DFT results

MgMnSeTe (space group Pm)
functional: MACE-MPA-0 (machine-learned potential)
volume: 23.2 Å³/atom

VNiSi (space group F-43m)
functional: LDA
volume: 13.0 Å³/atom

NbWMo2S8 (space group Pmm2), uniaxially strained by +1.6% along [100]
functional: rev-vdW-DF2
volume: 18.3 Å³/atom

NaAlSi (space group P4/nmm), uniaxially strained by +1.5% along [001]
functional: LDA
volume: 20.0 Å³/atom
experiment: unstrained NaAlSi (P4/nmm): volume = 21.03 Å³/atom (diffraction)

Ti2V2Si3Pd (space group Pm)
functional: PBE
volume: 14.8 Å³/atom

Mo2Al3 (space group I4/mmm)
functional: PBE
volume: 15.5 Å³/atom

Ti2CN (space group P-3m1)
functional: PBEsol
volume: 9.7 Å³/atom

willemite-II Si3N4 (space group I-43d), (111) in-plane biaxial strain of -3%
functional: PBE
volume: 9.3 Å³/atom
experiment: unstrained Si3N4 (P63/m): volume = 10.39 Å³/atom (200 K, diffraction)

Tl2Ga2Se3Te (space group P3m1)
functional: r2SCAN+D3(BJ)
volume: 29.0 Å³/atom

CaCdGeP2 (space group P6_3mc), uniaxially strained by -1% along [11-20]
functional: PBEsol
volume: 22.6 Å³/atom

MgGaAlO4 (space group Imma), (001) in-plane biaxial strain of +3%
functional: PET-OMAD-S (machine-learned potential)
volume: 10.2 Å³/atom

Co3NiSi8 (space group Cmmm)
functional: MACE-MPA-0 (machine-learned potential)
volume: 13.0 Å³/atom

Sc2InAlN4 (space group P4/mmm)
functional: PBEsol
volume: 11.0 Å³/atom

Ti4CN3 (space group Pmmm), (010) in-plane biaxial strain of -3%
functional: LDA
volume: 8.8 Å³/atom

L12 Pd3Sn (space group Pm-3m)
functional: PBEsol
volume: 15.7 Å³/atom
experiment: volume = 15.71 Å³/atom (diffraction)

SnGeSb2Te5 (space group Cm), uniaxially strained by +1% along [001]
functional: LDA
volume: 31.1 Å³/atom

InAlPAs (space group R3m)
functional: GFN1-xTB (tight binding)
volume: 23.6 Å³/atom

Pt3Ir5Si4 (space group P3m1)
functional: MACE-MPA-0 (machine-learned potential)
volume: 15.0 Å³/atom

HfTi3O8 (space group Pmmm), +0.8% uniaxial strain along [010]
functional: PET-OMAD-S+D3(BJ) (machine-learned potential)
volume: 10.8 Å³/atom

SrPbRu2O6 (space group Amm2), (001) in-plane biaxial strain of +0.8%
functional: MACE-MPA-0 (machine-learned potential)
volume: 12.8 Å³/atom

hexagonal Ni2Si, at 5 GPa
functional: PET-OMat-S (machine-learned potential)
volume: 10.7 Å³/atom
experiment: Ni2Si (P63/mmc) at ambient pressure: volume = 10.51 Å³/atom (diffraction)

ordered Hf0.6Zr0.4N (space group Immm), (100) in-plane biaxial strain of +2%
functional: PBE
volume: 12.2 Å³/atom

LaScAl2O6 (space group P2_1/c)
functional: PBE
volume: 12.3 Å³/atom

NiRhZnSi (space group F-43m), at 6 GPa
functional: PBE
volume: 12.4 Å³/atom